B1 BaTe, [001] axis strained uniaxially by -1.2%
functional: PET-OMat-S (machine-learned potential)
mean atomic volume: 44 Å³ per atom
expt.: unstrained BaTe (Fm-3m): volume 42.62 Å³/atom (diffraction)

BeZnS2 (space group P3m1)
functional: DFT (PBEsol)
calculated band gap Eg: 3.0 eV

Pd2NI (space group P4_2)
functional: optB88-vdW
remark: doubtful: it includes the strain energy of another functional's geometry
heat of formation: 0.4 eV atom⁻¹

Na2In2GeS6 (space group Cc), uniaxial [001] strain of +1.6%, laterally clamped
functional: PET-MAD-S 1.6 (machine-learned potential)
strain-induced change in total energy: 0.956 meV per atom
uniaxial stress (+ tensile, − compressive): 0.749 GPa

NiAs2 (space group Fm-3m)
functional: r2SCAN meta-GGA
mean atomic volume: 16 Å³ per atom
expt.: NiAs2 (Pnnm): volume 16.29 Å³/atom (diffraction)

K3FeTi7O17 (space group Cm)
functional: r2SCAN meta-GGA
net spin moment: 0.2 Bohr magnetons per atom

H2Mg2SiO5 (space group Imm2)
functional: DFT (PBEsol)
electron effective mass: 0.46 m0

ordered Al0.5In0.5N (space group R-3m)
functional: MACE-MPA-0 (machine-learned potential)
heat of formation: -0.4 eV atom⁻¹

LiCu4BiO4 (space group C2), -1% biaxial strain parallel to (001)
functional: DFT (PBEsol)
mean atomic volume: 13 Å³ per atom

α-LiGaO2, uniaxial [11-20] strain of +2.4%, laterally clamped
functional: WC
electron effective mass: 0.38 m0

AgGaOS (space group P3m1), under an applied pressure of 5 GPa
functional: DFT (PBEsol)
remark: doubtful
average vF: 2.873 10⁵ m/s

PbSi6C5Ge2 (space group R3m)
functional: DFT (PBEsol)
density of states N(E) averaged over approximately EF ± 0.4 eV: 0.147 states/eV per atom

NaCuGaS3 (space group Imm2), constrained to the NaCuInS3 lattice
functional: DFT (PBE)
density of states N(E) averaged over approximately EF ± 0.2 eV: 0.531 states/eV per atom

Hf2WTi2N5 (space group Imm2)
functional: MACE-MPA-0 (machine-learned potential)
heat of formation: -1.4 eV atom⁻¹

Ta5Ge3 (space group I4/mcm)
functional: DFT (PBE)
density of states N(E) averaged over approximately EF ± 0.4 eV: 0.487 states/eV per atom

ordered Zr0.5Ti0.5Cl4 (space group P2), (001) biaxial strain, ε∥ = +1.5%, ε⊥ = 0
functional: r2SCAN meta-GGA
remark: doubtful
electron effective mass: 5.89 m0

Cd7S3Se2Te2 (space group Imm2), (010) biaxial strain, ε∥ = +1%, ε⊥ = 0
functional: Stillinger-Weber (force field)
strain-induced change in total energy: 2.134 meV per atom
average in-plane stress (tensile positive): 1.199 GPa

KTaO3 (space group Pm-3m), -2% biaxial strain parallel to (001)
functional: rSCAN
calculated direct gap Eg,dir: 3.271 eV
expt.: unstrained KTaO3 (Pm-3m): smallest direct gap 4.35 eV (single crystal, spectroscopic ellipsometry)

zinc-blende AlP (space group F-43m), [110] axis strained uniaxially by +3.6%
functional: r2SCAN meta-GGA
minimum optical phonon frequency ω_min at the Γ point (imaginary modes negative): 422.5 cm^-1

TlGeI3 (space group R3m), constrained to the CsGeI3 lattice
functional: GW (G0W0 from PBE)
calculated direct gap Eg,dir: 1.311 eV

TiMo3S8 (space group P-6m2), -1% biaxial strain in the (0001) plane
functional: r2SCAN+D3(BJ)
remark: doubtful: the average over energy may be far from the value at the Fermi level itself, and can even change the other way
density of states N(E) averaged over approximately EF ± 0.4 eV: 0.112 states/eV per atom

HfSeTe, nanosheet, ε_biax = +3.6% in plane
functional: DFT (PBE)
EA: 4.9 eV

Ge3Si3N8 (space group R3), +1.5% biaxial strain in the (0001) plane
functional: DFT (PBE)
relative change in the (0001) interplanar spacing: -0.665 %

B2 MgLi (space group Pm-3m)
functional: DFT-LDA
calculated band gap Eg: 0.0 eV

cubic perovskite KMgF3 (space group Pm-3m), +1.2% biaxial strain parallel to (001)
functional: PET-OMAD-S (machine-learned potential)
mean atomic volume: 13 Å³ per atom
expt.: unstrained KMgF3 (Pm-3m): volume 12.67 Å³/atom (diffraction)

In3BN4 (space group Pm)
functional: DFT (PBE)
remark: doubtful: it includes the strain energy of another functional's geometry
heat of formation: 0.2 eV atom⁻¹

L10 NiFe (space group P4/mmm), initial structure: P4/mmm
functional: WC
density of states N(E) averaged over approximately EF ± 0.2 eV: 0.642 states/eV per atom
average vF: 4.544 10⁵ m/s
spin polarisation in the vicinity of the Fermi level: -25.27 %
maximum local spin moment: 2.525 μB
expt.: Fe0.5Ni0.5 (alloy, Fm-3m): ordered moment 2.6 μB (for Fe, neutron diffraction and magnetometry)

PtNi3GeSi3 (space group Pm), +1.6% biaxial strain parallel to (001)
functional: rVV10
mean atomic volume: 14 Å³ per atom

wurtzite GaP
functional: PW91
mean atomic volume: 21 Å³ per atom
expt.: GaP (F-43m): volume 20.24 Å³/atom (diffraction)

Ti4WCN4 (space group P3m1)
functional: DFT-LDA
density of states N(E) averaged over approximately EF ± 0.2 eV: 0.728 states/eV per atom
maximum local spin moment: 0.000 μB

Cd2SnO4 (space group Imma), constrained to the Zn2SnO4 lattice
functional: r2SCAN meta-GGA
calculated band gap Eg: 1.4 eV

MnRu3 (space group Cmmm)
functional: WC
density of states N(E) averaged over approximately EF ± 0.2 eV: 1.771 states/eV per atom
average vF: 2.773 10⁵ m/s
spin polarisation in the vicinity of the Fermi level: 15.32 %
maximum local spin moment: 2.893 μB